DFT results

* orthorhombic Zr6O2N (Pnnm), Li interstitial: r2SCAN meta-GGA Li-induced change in net cell magnetic moment (one atom added) 0.00 Bohr magnetons
* α-Ga2O3, pH: 7: a Pourbaix diagram (r²SCAN, with tabulated energies of ions and oxides) aqueous decomposition free energy ΔG_pbx at 1.23 V and pH 7 0.00 eV per atom, fraction of non-O, non-H atoms dissolved or released as gas at pH 7 and 1.23 V 0.00 %, volume of oxygen-bearing solid decomposition products relative to the original volume at 1.23 V and pH 7 0.0
* Ho2Mn2O7 (Fd-3m): r²SCAN+rVV10 ΔE_f -3.05 eV per atom
* triclinic Zr8CrPb7O24 (P1): B3LYP (remark: the magnetic order is undecided) maximum local moment m_max 2.94 Bohr magnetons, magnetisation μ_0M 0.08 T, magnetic energy difference ΔE = E_other − E_FM (lowest-energy other order) 0.0 meV per magnetic atom
* MgBeSn2As4 (I-42m): r²SCAN+rVV10 bulk modulus K 63 GPa
* anhydrite (CaSO4) (Cmcm): r2SCAN meta-GGA G-modulus 34 GPa, modulus of elasticity 87 GPa; vs expt.: shear modulus 29.3 GPa (295 K, Voigt-Reuss-Hill average of measured elastic constants), Young's modulus 79 GPa (anhydrite)
* rhombohedral InY3O6 (R-3), neutral O vacancy: r²SCANh change in net spin moment caused by a single vacancy 0.00 Bohr magnetons
* HfZrC2 (P4/mmm), (110) surface: r2SCAN meta-GGA adsorption energy of intact H2 (r²SCAN) -0.13 eV
* tetragonal SnPt7Si2(114) surface (I4/mmm): r2SCAN meta-GGA specific surface energy 1.61 J m-2
* orthorhombic ZnTi2N(010) surface (Cmcm): the study of adsorption in HSE06+D4 (starting from r²SCAN's structures) HSE06+D4 adsorption energy of hydrogen -0.83 eV, HSE06-D4 adsorption energy of OH -1.15 eV, HSE06-D4 adsorption energy of H relative to that of OH 0.32 eV
* BiGaTeO6 (P-31c): HSE06 hybrid DFT calculated smallest direct band-gap energy E_g,dir 3.94 eV; vs expt.: BiGaTeO6 (P312): band gap 3.49 eV (298 K, UV-vis diffuse reflectance)
* orthorhombic Ti2CoO5 (Cmc21): r²SCAN+U G-modulus 66 GPa, modulus of elasticity 176 GPa
* cubic ZnPtGe (F-43m): r2SCAN meta-GGA V/N 17.3 A^3/atom
* tetragonal SnAl2Se (I-42d): r2SCAN meta-GGA magnetization M 0.00 Bohr magnetons per atom
* Y2MnSbO7 (C2/m): r2SCAN meta-GGA maximum local moment m_max 3.34 Bohr magnetons, magnetisation μ_0M 0.00 T, magnetic energy difference ΔE = E_other − E_FM (lowest-energy other order) -1.7 meV per magnetic atom
* hexagonal C12F12 (P63/m): r²SCAN+rVV10 ΔE_f -0.93 eV per atom